Calculated properties

Task: estimate the DFT (PBEsol) result for YSc2Al3N6 (space group C2/m, monoclinic).
Answer: isotropic aggregate VS 5.601 km/s and elastic-constant Debye temperature TD 843.9 K

Q: What does DFT (PBEsol) give for ordered YSc0.5In0.5N2 (space group P2/m, monoclinic)?
A: The isotropic aggregate VS is 4.209 km/s and the elastic-constant Debye temperature TD is 589.9 K.

Q: What does DFT (PBE) give for Si (space group Ia-3)?
A: The isotropic aggregate VS is 5.001 km/s and the elastic-constant Debye temperature TD is 621.3 K.
Measurements on it find a Debye temperature of 517 K (polycrystal, calorimetric, low-temperature heat capacity). Measurements on Si (Fd-3m) find a transverse speed of sound of 5.33 km/s.

Task: estimate the DFT (PBEsol) result for CuAl3 (space group Pm-3m, cubic).
Answer: isotropic aggregate VS 3.376 km/s and elastic-constant Debye temperature TD 460.0 K

Q: What does DFT-LDA give for Al3As2Sb (space group I-4m2, tetragonal)?
A: The isotropic aggregate VS is 3.090 km/s and the elastic-constant Debye temperature TD is 353.3 K.

Q: What does PET-OMat-S+D3(BJ) (machine-learned potential) give for ordered Sc0.2Ga0.4Al0.4N (space group P1, triclinic)?
A: The isotropic aggregate VS is 5.282 km/s and the elastic-constant Debye temperature TD is 824.4 K.

Q: What does DFT (PBEsol) give for Al3AsSb2 (space group Imm2, orthorhombic)?
A: The isotropic aggregate VS is 2.787 km/s, the elastic-constant Debye temperature TD is 308.1 K and the hole conductivity effective mass (directional harmonic mean) is 0.188 mₑ.

Task: estimate the DFT (PBEsol) result for GaB2N3 (space group Imm2).
Answer: isotropic aggregate VS 6.773 km/s and elastic-constant Debye temperature TD 1142 K

Task: estimate the DFT (PBEsol) result for AlNbO4 (space group Pbcn).
Answer: isotropic aggregate VS 4.785 km/s and elastic-constant Debye temperature TD 737.3 K

Task: estimate the DFT (r2SCAN) result for TiNbN2 (space group Pmm2, orthorhombic) (in the TiWN2 lattice).
Answer: isotropic aggregate VS 5.326 km/s and elastic-constant Debye temperature TD 821.4 K

Q: What does DFT (PBEsol) give for Ag?
A: The isotropic aggregate VS is 1.808 km/s and the elastic-constant Debye temperature TD is 237.3 K.
When it is measured, the transverse speed of sound is 1610 m/s (298 K) and the Debye temperature is 225 K (bulk).

Q: What does DFT (PBE) give for B2NP (space group P3m1, trigonal)?
A: The isotropic aggregate VS is 7.702 km/s and the elastic-constant Debye temperature TD is 1219 K.

Task: estimate the rev-vdW-DF2 result for TaW (space group Cmmm, orthorhombic).
Answer: isotropic aggregate VS 2.116 km/s and elastic-constant Debye temperature TD 277.0 K

Task: estimate the DFT (r2SCAN) result for ordered Ga0.5Al0.5P0.5Sb0.5 (space group Pmm2, orthorhombic).
Answer: isotropic aggregate VS 3.143 km/s and elastic-constant Debye temperature TD 357.3 K

Q: What does DFT (PBEsol) give for ordered Sn0.25Si0.75O2 (space group Immm, orthorhombic)?
A: The isotropic aggregate VS is 5.403 km/s and the elastic-constant Debye temperature TD is 861.0 K.

Q: What does DFT-LDA give for In3AlP3Sb (space group Amm2)?
A: The isotropic aggregate VS is 2.630 km/s and the elastic-constant Debye temperature TD is 296.2 K.

Task: estimate the DFT (PBE) result for WN (space group P6_3/mmc, hexagonal).
Answer: isotropic aggregate VS 2.604 km/s and elastic-constant Debye temperature TD 402.5 K

Task: estimate the DFT-LDA result for cubic PbTiO3 (initial space group: Pm-3m).
Answer: isotropic aggregate VS 3.510 km/s and elastic-constant Debye temperature TD 512.7 K
As measured, PbTiO3 (P4mm) has a Debye temperature of 337 K (polycrystal, calorimetric, specific heat).

Task: estimate the SevenNet-l3i5+D3(BJ) (machine-learned potential) result for ScIn3O6 (space group R-3, rhombohedral).
Answer: isotropic aggregate VS 3.151 km/s and elastic-constant Debye temperature TD 450.6 K

Task: estimate the DFT (r2SCAN) result for cubic SrZrO3 (space group Pm-3m, cubic).
Answer: isotropic aggregate VS 4.315 km/s and elastic-constant Debye temperature TD 587.8 K

Q: What does DFT (PBEsol) give for Nb2F (space group Fmmm, orthorhombic)?
A: The isotropic aggregate VS is 2.754 km/s and the elastic-constant Debye temperature TD is 369.1 K.

Task: estimate the PET-OMat-S (machine-learned potential) result for Ta2NbC3 (space group C2/m, monoclinic) (atomic ordering with C2/m symmetry).
Answer: isotropic aggregate VS 3.799 km/s and elastic-constant Debye temperature TD 560.4 K

Q: What does GFN1-xTB (tight binding) give for SnSi5C6 (space group P3m1)?
A: The isotropic aggregate VS is 5.605 km/s and the elastic-constant Debye temperature TD is 818.1 K.

Task: estimate the PET-MAD-S 1.6 (machine-learned potential) result for Ge.
Answer: isotropic aggregate VS 2.617 km/s and elastic-constant Debye temperature TD 304.2 K
Experimentally, it has a transverse speed of sound of 3.2 km/s (cubic) and a Debye temperature of 366 K (calorimetric, low-temperature limit).